Within DFT-PBEsol, Heusler ZrCu2Al is found to have a cell volume per atom of 14.7 A^3/atom. Within DFT-PBEsol, rock-salt NbC (6 GPa) is found to have a K_0 of 347 GPa. When NbC (NaCl type, Fm-3m) at ambient pressure is measured, the bulk modulus is 311 GPa. zinc-blende GaP (F-43m) (+0.8% biaxial strain in the (001) plane) was studied in DFT (r2SCAN), where its cell volume per atom equals 20.4 A^3/atom. In the lab, unstrained GaP (F-43m) shows a volume of 20.24 Å³/atom (diffraction). Within DFT-PBEsol, RuMo (P-3m1) is found to have a theoretical density of 11.35 g/cm3, a mean nearest-neighbor separation of 2.658 Å, a lattice constant a of 2.733 Å, a unit-cell parameter c of 8.909 Å and a mean bond length between the Mo site and its 12 nearest neighbours of 2.761 Å. Within DFT-PBEsol, MgCdSe2 (R-3m) (on the lattice of MgZnSe2) is found to have an average electron effective mass of 0.24 m_0. hcp Mg was studied in WC, where its ρ_0λ along c equals 8.915 10⁻¹⁶ Ω m². Within PET-OMAD-S (machine-learned potential), zinc-blende SiC (under uniaxial strain of -3% in the [001] direction) is found to have a cell volume per atom of 10.2 A^3/atom. Measurements on unstrained SiC (F-43m) find a volume of 10.35 Å³/atom (diffraction). TaHfC2 (P-3m1) was studied in PET-OMAD-S (machine-learned potential) (remark: without LO-TO splitting), where its highest phonon wavenumber at q = 0 (without LO–TO splitting) equals 646 1/cm. rutile RhO2 (3 GPa) was studied in DFT-PBE, where its D(E) averaged from about 0.2 eV below to about 0.2 eV above E_F equals 0.639 states/eV per atom. RuPtAgTa (F-43m) was studied in DFT-PBEsol, where its softest optical mode frequency at q = 0 (negative if unstable) equals 131.8 1/cm. ScInN2 (P4/mmm) was studied in PET-OMat-S (machine-learned potential) (remark: without LO-TO splitting), where its highest phonon wavenumber at q = 0 (without LO–TO splitting) equals 499 1/cm. Within PBE+rVV10L, B2 TiRu (Pm-3m) is found to have a computed electronic band gap of 0.00 eV. When it is measured, the band gap is 0 eV (B2, a metal, no gap).